First-principles data

Calculations on a (100)-oriented germanium monotelluride surface [Pnma, orthorhombic] (d_slab = 6.0 Å) with GGA-PBE yield a surface formation energy of 0.07 J/m^2. With GGA-PBEsol, we obtain for a Mg_Ag center (site 2 of 3) in LiAg₂Br₃ [P2/m, monoclinic] (1 of 8 replaced) an a of 5.654 angstrom, a cell parameter along the b axis of 5.624 angstrom, a lattice constant c of 8.937 angstrom, an avg. dopant–NN distance (6 neighbors) of 2.694 angstrom and an atomic volume change ΔΩ/Ω0 of 0.828 %. With rev-vdW-DF2, we obtain for a v_Zr× center in ordered Ti₀.₅Zr₀.₅SSe [P3̄m1, trigonal] (24-atom cell, μi = μi(pure element)) an energy of formation of 6.63 eV. With DFT-LDA, we obtain for a (110)-oriented NaAgCl₂ surface [P4/mmm, tetragonal] (d_slab = 11.0 Å) a computed band gap Eg of 1.13 eV. With PBE+D3(BJ), we obtain for the (100) surface of GeSiO4 [Pmn21] (5.6 Å film) a computed direct gap Eg,dir of 2.888 eV. Calculations on Au₄N₃F₃ [C2, monoclinic] with GGA-PBE yield a lowest zone-centre optic mode frequency (negative when imaginary) of -152.8 cm-1. Calculations on a (010)-oriented ScCu₂InO₄ surface [C2/m, monoclinic] (d_slab = 6.5 Å) with MACE-MPA-0+D3(BJ) (machine-learned potential) yield a surface formation energy of 1.21 J/m^2. With HSE06@PBE, we obtain for the (11-20) surface of NaBiS2 [R-3m] (16.3 Å film) a computed band gap Eg of 2.26 eV. When NaBiS2 (alloy, Fm-3m) is measured, the band gap is 1.4 eV (nanostructure, optical absorption). Calculations on As substituting for S in sulvanite-type Cu3TaS4 [P-43m] (1 in 16) with PET-OMat-S (machine-learned potential) yield a substitution energy of 1.79 eV. Calculations on a Br_Se center in MgSe₂ [P6₃/mmc, hexagonal] (1 of 16 replaced) with GGA-PBEsol yield a density of states N(E) averaged over approximately EF ± 0.4 eV of 0.226 states/eV per atom. With GGA-PBEsol, we obtain for a (101̄0)-oriented Al₂Cu surface [P3̄m1, trigonal] (d_slab = 7.4 Å) a nearest-neighbor distance averaged over all atoms of 2.467 angstrom, a film thickness (nucleus to nucleus) of 6.107 angstrom and a minimum atomic pair distance r_min of 2.458 angstrom. Calculations on a (112̄0)-oriented WTiC₂ surface [R3̄m, rhombohedral] (d_slab = 6.1 Å) with r²SCAN yield a density of states N(E) averaged over approximately EF ± 0.2 eV of 0.402 states/eV per atom. With r2SCAN+rVV10, we obtain for Pb substituting for Ga (site 3 of 3) in Ga3AlAs2P2 [P1] (1 in 12) a net spin magnetisation per cell of 0.996 Bohr magnetons and a highest spin magnetic moment among all atomic sites of 0.113 Bohr magnetons. Calculations on a v_In× center in zinc-blende indium(III) arsenide [F4̄3m, cubic] (periodic cell with 32 atoms) with GGA-PBEsol yield an average nearest-neighbor outward relaxation at the defect site of -0.409 angstrom and a greatest distance moved by any host atom of 0.409 angstrom. With GGA-PBEsol, we obtain for the (110) surface plane of galena (lead(II) sulfide) (d_slab = 4.2 Å) a surface formation energy of 0.28 J/m^2. Calculations on Cd2SeS [P-4m2] with SCAN yield an energy relative to the composition-weighted average of CdS and CdSe in their F4̄3m forms of 6.410 meV atom⁻¹. Calculations on a sheet of GaS [R-3m] (1 layer) with PBEsol+D3(BJ) yield a CBM depth below vacuum of 3.93 eV. Calculations on a neutral Nb vacancy (site 2 of 3) in Hf2Nb3WN6 [P3m1] (48-atom cell) with GGA-PBE yield a density of states N(E) averaged over approximately EF ± 0.4 eV of 0.361 states/eV per atom. With PBE+D3(BJ), we obtain for a two-dimensional (2D) nanosheet of BiSbTe₃ [R3m, rhombohedral] (2 ML) a me* of 0.09 m0. With PET-OMAD-S (machine-learned potential), we obtain for a Bi_Ge center (next to 3 Ge and 1 Si) in ordered Ge₀.₄Si₀.₆ [C2/m, monoclinic] (1 of 12 replaced) a substitution energy of 1.40 eV. With GGA-PBEsol, we obtain for γ-Nb₄N₃ [I4/mmm, tetragonal] a formation enthalpy of -1.21 eV/atom. Calculations on ZrSnS₂Se₂ [Pm, monoclinic] with PET-OMAD-S+D3(BJ) (machine-learned potential) (remark: without LO-TO splitting) yield a top zone-centre optical mode of 320 cm-1. With revPBE, we obtain for a neutral Zn interstitial in Hf3ZnN [Cmcm] (30-atom cell) a density of states N(E) averaged over approximately EF ± 0.4 eV of 0.542 states/eV per atom. Calculations on a (010)-oriented ordered Sn₀.₅Ge₀.₅O₂ surface [Cmmm, orthorhombic] (d_slab = 13.3 Å) with r2SCAN+rVV10 (remark: doubtful: it includes the strain energy of another functional's geometry) yield a surface formation energy of 1.53 J/m^2. With r²SCAN, we obtain for Sn2Si4C5Ge [Cm] a density of states N(E) averaged over approximately EF ± 0.4 eV of 0.099 states/eV per atom. Calculations on an In_Ag center in AgCuAl₂ [Pmm2, orthorhombic] (In doping level: 12.5%) with GGA-PBE yield an a of 2.904 angstrom, a cell parameter along the b axis of 4.278 angstrom, a lattice constant c of 5.051 angstrom, an avg. dopant–NN distance (12 neighbors) of 2.893 angstrom and an atomic volume change ΔΩ/Ω0 of 2.116 %. Calculations on ordered Si₀.₅Ge₁.₅N₂O [P1, triclinic] with GGA-PBE yield a speed of sound (longitudinal, polycrystalline) of 6.454 km/s, a vt (polycrystal) of 3.898 km/s and a θD from elastic constants of 536.2 K. Calculations on Na2ZnGeO4 [C2/m] with AM05+U yield a me* of 0.31 m0. Calculations on CsKTeCl₆ [F4̄3m, cubic] with GGA-PBEsol (remark: doubtful: it includes the strain energy of another functional's geometry) yield an energy relative to the composition-weighted average of Cs₂TeCl₆ and K₂TeCl₆ in their Fm3̄m forms of 2.878 meV atom⁻¹. Calculations on a two-dimensional (2D) nanosheet of Fe₂PCl [P4mm, tetragonal] (4 ML) with rev-vdW-DF2 (remark: doubtful) yield an energy of cleavage of 0.45 J/m^2. With DFT-LDA, we obtain for a Liᵢ× center in ordered W₀.₅Mo₀.₅Se₀.₅Te₁.₅ [P3m1, trigonal] (24-atom cell, μi = μi(pure element)) (remark: doubtful: it includes the strain energy of another functional's geometry) an energy of formation of -0.59 eV. With GGA-PBE, we obtain for the (100) surface of Ru2GeSi [P21] (14.3 Å film) (remark: doubtful: it includes the strain energy of another functional's geometry) a surface formation energy of 1.76 J/m^2.